Q: What does PBE+D3(BJ) give for MoVS3Se (space group P3m1) (+0.75% uniaxial strain along [1-100])?
A: The net moment is 0.14 μB per atom.

Task: estimate the DFT (PBEsol) result for YMn2Si2 (space group I4/mmm).
Answer: net moment 0.68 μB per atom

Task: estimate the PBE+U result for La3YV4O16 (space group C222, No. 21).
Answer: net moment 0.00 μB per atom

Q: What does DFT (PBEsol) give for PtPdNi2 (space group R3m, No. 160)?
A: The net moment is 0.51 μB per atom.

Q: What does DFT (PBEsol) give for NbCrN2 (space group P4/mmm, No. 123) (uniaxially strained by +3% along [100], zero transverse strain)?
A: The net moment is 0.61 μB per atom.

Q: What does RPBE give for ReNbTe4 (space group P3m1, No. 156) (P = 1.5 GPa)?
A: The net moment is 0.13 μB per atom.

In experiments on BiFeO3 (perovskite), the saturation moment per atom is 0.01 μB (in a saturating field, 5 K, weak ferromagnetism of canted antiferromagnet, epitaxial film, SQUID magnetometry).
Task: estimate the DFT (PBE) result for R-phase bismuth ferrite ((0001) biaxial strain, ε = +3.6%).
Answer: net moment 0.00 μB per atom

Task: estimate the rev-vdW-DF2 result for ordered FeSe0.5Te0.5 (space group P4mm, No. 99).
Answer: net moment 0.87 μB per atom

Experiment gives Co (P63/mmc) a saturation moment per atom of 1.72 μB (single crystal, Magnetization curves down to 2.4 K).
Q: What does revPBE give for hcp cobalt (space group P63/mmc, No. 194)?
A: The net moment is 1.65 μB per atom.

Task: estimate the DFT (r2SCAN) result for Na3LiFe4O8 (space group P1, No. 1).
Answer: net moment 0.00 μB per atom

Q: What does DFT (PBEsol) give for Cs2FeCl4 (space group I4/mmm, No. 139)?
A: The net moment is 0.57 μB per atom.

In the lab, unstrained CrTe (P63/mmc) shows a saturation moment per atom of 1.2 μB (extrapolated to 0 K).
Task: estimate the hybrid DFT (HSE06) result for NiAs-type chromium monotelluride (uniaxially strained by +2% along [11-20], zero transverse strain).
Answer: net moment 2.00 μB per atom

Q: What does DFT (PBE) give for La2FeNiIn (space group Pbam)?
A: The net moment is 0.00 μB per atom.

Task: estimate the DFT (PBE) result for B20 cobalt monogermanide (space group P213, No. 198).
Answer: net moment 0.00 μB per atom

Q: What does AM05 give for VO2 (space group Imma)?
A: The net moment is 0.32 μB per atom.

Q: What does RPBE give for CoAgCu (space group P3m1, No. 156) (remark: not the ground state)?
A: The net moment is 0.55 μB per atom.

Q: What does DFT (r2SCAN) give for RhCo (space group R-3m, No. 166)?
A: The net moment is 1.39 μB per atom.

Task: estimate the DFT (PBEsol) result for Fe2CoNi2 (space group R-3m, No. 166) ((0001) biaxial strain, ε = -0.75%).
Answer: net moment 1.55 μB per atom

Task: estimate the DFT (PBEsol) result for kappa-carbide Fe3AlC.
Answer: net moment 0.59 μB per atom

Task: estimate the PBE+U result for BaCr2Sb2O7 (space group C2, No. 5).
Answer: net moment 0.00 μB per atom

Q: What does DFT (LDA) give for GaVO2Se2 (space group P-6m2)?
A: The net moment is 0.07 μB per atom.

Task: estimate the DFT (PBE) result for a sheet of TiZrBi2Br2.
Answer: net moment 0.07 μB per atom

Task: estimate the DFT (PBE) result for GdAgPb (space group P63/mmc, No. 194) (in the unit cell of GdCuPb).
Answer: net moment 2.36 μB per atom

Q: What does DFT (PBE) give for MnNbP2 (space group P-3m1, No. 164)?
A: The net moment is 0.44 μB per atom.